| compound | space group | system | method | mean atomic volume [Å³/atom] | measured |
|---|---|---|---|---|---|
| zinc-blende GaSb | F-43m | - | DFT-PBEsol | 29 | - |
| K₂SeBr₃Cl₃ | R3̄m, rhombohedral | 2 + 2 superlattice | DFT-r2SCAN | 30 | - |
| GaAlP₂ | P3m1, trigonal | - | PET-OMat-S (machine-learned potential) | 21 | - |
| B₄AsPSb₂ | R3m, rhombohedral | 1 + 1 superlattice | DFT (LDA) | 15 | - |
| MnP-type palladium monogermanide | - | - | vdW-DF-cx | 16 | volume = 15.75 Å³/atom (diffraction) |
| wurtzite cadmium telluride | - | - | DFT-PBE | 36 | CdTe (F-43m): volume = 34.01 Å³/atom (diffraction) |
| FePdPt₂ | P4/mmm, tetragonal | - | DFT-PBEsol | 14 | - |
| Lu₂Au₂SnGe | P3m1, trigonal | 1 + 1 superlattice | DFT-r2SCAN | 21 | - |
| PdPtGeSi | P2₁, monoclinic | 2 + 2 superlattice | DFT-PBE | 16 | - |
| AgCuPdSn | Pmn21 | - | LAK | 18 | - |
| In₂Ga₂SSe₃ | P3m1, trigonal | - | PET-OMat-S+D3(BJ) (machine-learned potential) | 26 | - |
| PtPdSe₄ | P2/m, monoclinic | - | DFT-PBEsol | 20 | - |
| CdHgS₂ | Pca2₁, orthorhombic | 2 + 2 superlattice | DFT-PBEsol | 25 | - |
| ZnPb₄ | Ccce, orthorhombic | - | DFT-PBEsol | 28 | - |
| ZrTiN₂ | P6̄m2, hexagonal | 3 + 3 superlattice | DFT-PBE | 11 | - |
| CuIr | P4/nmm, tetragonal | 2 + 2 superlattice | DFT-PBE | 13 | - |